Q: What does r²SCAN give for C14 TiCr2 (space group P63/mmc)?
A: The elastic modulus C33 is 308 GPa, the elastic modulus C44 is 58.1 GPa and the elastic modulus C66 is 92.1 GPa.

In the lab, FeS2 (Pa-3) shows a C44 of 105.5 GPa (pyrite, single crystal).
Task: estimate the vdW-DF3-opt2 result for pyrite FeS₂ (space group No. 205).
Answer: elastic modulus C33 420 GPa, elastic modulus C44 117 GPa and elastic modulus C66 117 GPa

Q: What does r2SCAN0 give for AgAuTe4 (space group P2/c)?
A: The elastic modulus C33 is 78.9 GPa, the elastic modulus C44 is 14.9 GPa and the elastic modulus C66 is 23.6 GPa.

When AgBr (Fm-3m) is measured, the C44 is 7.2 GPa (300 K).
Q: What does vdW-DF3-opt2 give for rock-salt AgBr?
A: The elastic modulus C33 is 73.7 GPa, the elastic modulus C44 is 6.6 GPa and the elastic modulus C66 is 6.6 GPa.

Task: estimate the AM05 result for γ-Ge3N4 (space group Fd-3m).
Answer: elastic modulus C33 378 GPa, elastic modulus C44 226 GPa and elastic modulus C66 226 GPa

Q: What does SCAN give for chalcopyrite ZnSnP₂ (space group No. 122)?
A: The elastic modulus C33 is 116 GPa, the elastic modulus C44 is 56.8 GPa and the elastic modulus C66 is 56.4 GPa.

Experimentally, Hf (P63/mmc) has a C33 of 197 GPa (hexagonal, single crystal, 298 K), a C44 of 55.7 GPa (hcp, 298 K) and a C66 of 51.9 GPa (hexagonal, single crystal, 298 K).
Task: estimate the LAK result for hcp Hf (space group No. 194).
Answer: elastic modulus C33 225 GPa, elastic modulus C44 69.7 GPa and elastic modulus C66 59.4 GPa

Q: What does optB88-vdW give for Nb₂SnC MAX phase?
A: The elastic modulus C33 is 249 GPa, the elastic modulus C44 is 99.3 GPa and the elastic modulus C66 is 74.7 GPa.

Task: estimate the r2SCAN+D3 result for reedmergnerite (NaSi₃BO₈).
Answer: elastic modulus C33 124 GPa, elastic modulus C44 60.5 GPa and elastic modulus C66 40.5 GPa

Q: What does r2SCAN0 give for NaMgF₃ (space group No. 62)?
A: The elastic modulus C33 is 134 GPa, the elastic modulus C44 is 43.5 GPa and the elastic modulus C66 is 50.3 GPa.

In experiments on Y3Al5O12 (Ia-3d), the C44 is 114 GPa (garnet, single crystal).
Q: What does GGA-PBE give for YAG (Y₃Al₅O₁₂) (space group No. 230)?
A: The elastic modulus C33 is 300 GPa, the elastic modulus C44 is 105 GPa and the elastic modulus C66 is 105 GPa.

Task: estimate the PBE+D3 result for alpha-Sr₃(PO₄)₂.
Answer: elastic modulus C33 191 GPa, elastic modulus C44 42.9 GPa and elastic modulus C66 43.5 GPa

Measurements on TlBr (Pm-3m) find a C44 of 7.57 GPa (cubic, single crystal, 298 K).
Q: What does BEEF-vdW give for CsCl-type TlBr (space group No. 221)?
A: The elastic modulus C33 is 32.3 GPa, the elastic modulus C44 is 5.1 GPa and the elastic modulus C66 is 5.1 GPa.

Q: What does LAK give for infinite-layer LaNiO₂?
A: The elastic modulus C33 is 236 GPa, the elastic modulus C44 is 45.4 GPa and the elastic modulus C66 is 95.6 GPa.

Q: What does revPBE+D3 give for rock-salt LaTe (space group Fm-3m)?
A: The elastic modulus C33 is 170 GPa, the elastic modulus C44 is 6.7 GPa and the elastic modulus C66 is 6.7 GPa.

Task: estimate the PBE+D3 result for perovskite BaSnO₃.
Answer: elastic modulus C33 267 GPa, elastic modulus C44 92.7 GPa and elastic modulus C66 92.7 GPa

Task: estimate the vdW-DF2 result for GdVO₄ (space group No. 141).
Answer: elastic modulus C33 264 GPa, elastic modulus C44 41.9 GPa and elastic modulus C66 15.0 GPa

Q: What does vdW-DF-cx give for pseudobrookite MgTi₂O₅?
A: The elastic modulus C33 is 253 GPa, the elastic modulus C44 is 78.2 GPa and the elastic modulus C66 is 50.7 GPa.

Measurements on EuSe (Fm-3m) find a C44 of 22.8 GPa (NaCl type, single crystal).
Task: estimate the r²SCAN result for rock-salt EuSe.
Answer: elastic modulus C33 121 GPa, elastic modulus C44 24.3 GPa and elastic modulus C66 24.3 GPa

As measured, LiCl (Fm-3m) has a C44 of 24.95 GPa (single crystal, 295 K).
Task: estimate the GGA-PBEsol result for rock-salt LiCl (space group Fm-3m).
Answer: elastic modulus C33 63.6 GPa, elastic modulus C44 25.5 GPa and elastic modulus C66 25.5 GPa

Experimentally, CuBr (F-43m) has a C44 of 14.7 GPa.
Q: What does PBE0 give for zinc-blende CuBr?
A: The elastic modulus C33 is 50.7 GPa, the elastic modulus C44 is 17.0 GPa and the elastic modulus C66 is 17.0 GPa.

Q: What does r²SCAN give for PtAs2 (space group Pa-3)?
A: The elastic modulus C33 is 332 GPa, the elastic modulus C44 is 80.8 GPa and the elastic modulus C66 is 80.8 GPa.

Task: estimate the vdW-DF2 result for monticellite (CaMgSiO4) (space group Pnma).
Answer: elastic modulus C33 211 GPa, elastic modulus C44 56.0 GPa and elastic modulus C66 49.1 GPa

In experiments on Zr (P63/mmc), the C33 is 164.8 GPa (hcp, single crystal, 298 K), the C44 is 32 GPa (hcp, single crystal, 298 K) and the C66 is 35.3 GPa (α, single crystal, 298 K).
Task: estimate the r2SCANh result for hexagonal close-packed Zr.
Answer: elastic modulus C33 174 GPa, elastic modulus C44 43.6 GPa and elastic modulus C66 51.0 GPa